Computed values

When Cd2Zn5STe6 (R3m) is calculated with DFT (PBEsol) (remark: without LO-TO splitting), the maximum zone-center phonon frequency (no LO-TO splitting) is 304 cm-1.
We ran r2SCAN meta-GGA on the yttrium scandium indium nitride Y2ScInN4 (Pmmm) and found that its lowest zone-center optical phonon frequency (negative if imaginary) is 54.56 cm-1.
When HfZr3Zn2 (P4mm) is calculated with DFT (PBEsol), the stiffness matrix element C33 is 122.1 GPa, the stiffness matrix element C44 is 73.49 GPa, the νH is 0.348, the isotropic aggregate VP is 4.370 km s⁻¹, the vt (polycrystal) is 2.108 km s⁻¹ and the elastic Debye temperature θD is 262.0 K.
We ran DFT (PBEsol) on the iridium silicide IrSi2 (Pnnm) and found that its formation energy from the elements is -0.45 eV per atom.
We ran PET-OMAD-S (machine-learned potential) on MgLuCu3Ag intermetallic (R3m) and found that its stiffness matrix element C44 is 40.90 GPa, its νH is 0.305, its isotropic aggregate VP is 4.270 km s⁻¹, its vt (polycrystal) is 2.261 km s⁻¹ and its elastic Debye temperature θD is 299.6 K.
We ran r2SCAN meta-GGA on RhPt2Pd intermetallic (P4/mmm) and found that its lowest zone-center optical phonon frequency (negative if imaginary) is 80.68 cm-1.
We ran DFT (PBEsol) on CaCdAsH (P63mc) and found that its lowest zone-center optical phonon frequency (negative if imaginary) is 60.46 cm-1.
When Zn5S2Se2Te (R3m) (+3% biaxial strain in the (10-10) plane) is calculated with DFT (PBEsol) (remark: without LO-TO splitting), the maximum zone-center phonon frequency (no LO-TO splitting) is 308 cm-1.
We ran MACE-MPA-0 (machine-learned potential) on CsTlTeSe4 (Cm) and found that its K0 is 11 GPa.
When CaTiO3 (R-3) is calculated with MS-PBEl, the mean atomic volume is 12.5 Å³/atom. As measured, CaTiO3 (Pnma) has a volume of 11.18 Å³/atom (diffraction).
We ran GW (G0W0 from HSE06) on Hg2Be2SSe3 (P3m1) and found that its computed lowest direct bandgap is 1.106 eV.
We ran WC on Zr5Mo intermetallic (Cmmm) and found that its computed band-gap energy is 0.00 eV.
We ran optB88-vdW on TiPtSe4 (P-3m1) and found that its mean atomic volume is 22.7 Å³/atom.
When GaBr2I (P-1) is calculated with r2SCAN+D3(BJ), the lowest zone-center optical phonon frequency (negative if imaginary) is 28.00 cm-1.
When Cu3NbSe3Te (R3m) is calculated with AM05+U, the computed lowest direct bandgap is 1.871 eV.
We ran DFT-LDA on the tantalum tungsten germanide TaWGe (P4/nmm) (on the lattice of TaVGe) and found that its electronic DOS in a window of about ±0.2 eV centered on the Fermi energy is 0.511 states/eV per atom.